DFT results

crystal, symmetry, system, method, remark, result, experiment
SnTe2, P-3m1, -, optB88-vdW, -, calculated band gap 0.00 eV, -
Ti3Ta3C4, P3m1, -, MACE-MPA-0 (machine-learned potential), -, lowest optical phonon at the zone centre (negative if imaginary) -61.04 cm⁻¹, -
BeCdPb2As4, I-4, under uniaxial strain of -3.6% in the [110] direction, DFT-PBEsol, -, "density of states within about 0.2 eV of the Fermi level 0.091 states/eV per atom; energy relative to the unstrained cell 7.731 meV/atom; uniaxial stress, positive in tension -2.633 GPa", -
Ge4Zn2O4Br3Cl, P1, -, evGW0@r2SCAN, -, calculated smallest direct gap 3.811 eV, -
HfZr4Hg, P4/mmm, -, DFT-PBEsol, -, elastic constant C33 146.7 GPa; elastic constant C44 47.79 GPa; Poisson's ratio (Hill average) 0.341; longitudinal speed of sound in a polycrystal 4.026 km/s; transverse speed of sound in a polycrystal 1.980 km/s; elastic Debye temperature 237.5 K, -
Sn4Ge4SeSTe6, P-1, -, MS1, doubtful: it includes the strain energy of another functional's geometry, formation energy -0.14 eV/atom, -
MnTiF6, R-3, -, SCAN, -, calculated band gap 1.76 eV, -
Zn2SbTi3O8, R-3m, -, DFT-r2SCAN, -, volume 11.5 Å³/atom, -
Cr2Ta2C3, C2/m, -, DFT-HSE06, -, volume 10.7 Å³/atom, -
HfMoW2Si4, Pmmm, -, PET-OMat-S (machine-learned potential), -, formation energy -0.03 eV/atom, -
Cu2Si3, P-3m1, -, DFT-PBEsol, -, formation energy 0.19 eV/atom, -
Sr4Ni3PdIn4, Pm, -, DFT-r2SCAN, -, calculated band gap 0.00 eV, -
PbSiGe2, Pmm2, -, DFT-r2SCAN, -, density of states within about 0.2 eV of the Fermi level 0.068 states/eV per atom; shear modulus (Hill average) 35.66 GPa; Young's modulus (Hill average) 88.52 GPa; Poisson's ratio (Hill average) 0.241; longitudinal speed of sound in a polycrystal 4.161 km/s; transverse speed of sound in a polycrystal 2.430 km/s, -
SrAuIn, Pnma, -, DFT-r2SCAN, -, lattice constant a 7.726 Å; lattice constant b 4.810 Å; lattice constant c 8.494 Å; density 8.404 g/cm³; mean distance to the nearest neighbour 2.998 Å; shortest distance from Sr to its first shell of neighbours 3.232 Å, -
cubic LaAlO3, Pm-3m, +1% (001) biaxial strain, HSE06@PBE, -, calculated smallest direct gap 5.186 eV, "unstrained LaAlO3 (R-3c): band gap 5.6 eV (single crystal, optical measurement)"
C4H12Br4CuN2, C2/c, -, SevenNet-0+D3(BJ) (machine-learned potential), doubtful: it relaxed to a cell whose proportions differ from the given one's by over 8%, lowest optical phonon at the zone centre (negative if imaginary) 23.41 cm⁻¹, -
TaCo4Al5, P4/mmm, "+1% biaxial strain in the (001) plane, other dimensions held", r2SCAN+rVV10, -, calculated band gap 0.00 eV, -
MgZn2O3, P3m1, under uniaxial strain of +1.2% in the [11-20] direction, DFT-r2SCAN, -, volume 11.8 Å³/atom, -
ScSiTe3, P-31m, -, PET-OMAD-S+D3(BJ) (machine-learned potential), without LO-TO splitting, highest zone-center phonon frequency 504 cm-1, -
Ru2CoPt4Cu, P4/mmm, -0.5% (001) biaxial strain, PBEsol+DMFT, -, calculated band gap 0.00 eV, -
elpasolite Cs2NaYbF6, -, -, DFT-PBEsol, -, Poisson's ratio (Hill average) 0.270; longitudinal speed of sound in a polycrystal 3.486 km/s; transverse speed of sound in a polycrystal 1.956 km/s; elastic Debye temperature 248.3 K, -
MgCd4S3Se2, R3m, -, DFT (LDA), -, hole mass (harmonic mean over directions) 0.254 m_e, -
Ba2CdSb2, Cmc21, -, DFT (LDA), -, calculated smallest direct gap 0.401 eV, -
SbF3, Fm-3m, -, GW (G0W0@PBE), -, calculated band gap 4.84 eV, SbF3 (Ama2): optical gap 4.3 eV (UV-vis-NIR absorption edge)